Computed values

[r2SCAN] ordered GaP0.2As0.8 [#44], +3% biaxial strain in the (001) plane: calculated smallest direct gap = 0.728 eV [expt.: unstrained GaP0.2As0.8 (alloy, F-43m): band gap 1.65 eV (300 K, direct, electroreflectance)]
[MS0] CoRu3Hf4 [#47], -1% biaxial strain in the (001) plane: magnetic moment = 0.16 μB/atom
[M08-SO] MoO3-II [#11], +1.5% uniaxial strain along [100]: calculated smallest direct gap = 7.643 eV [expt.: MoO3 (orthorhombic alpha-MoO3, Pnma): smallest direct gap 3.2 eV (nanostructure, diffuse reflectance spectroscopy)]
[PBEsol] YbKBr3 [#221]: formation energy = -2.08 eV/atom
[r2SCAN] Ga2Pu [#191], +0.75% biaxial strain in the (11-20) plane: volume = 20.3 Å³/atom
[AM05] InCo2FeN [#123]: calculated band gap = 0.00 eV
[PBEsol+DMFT] Fe2CuAgO4 [#187]: largest lasting moment of a d shell in the paramagnet = 4.733 μB, largest instantaneous moment of a d shell = 4.758 μB
[r2SCAN] ordered Sn0.25Ge0.5Si0.25O2 [#65], +1.6% uniaxial strain along [010]: electron effective mass = 0.28 m_e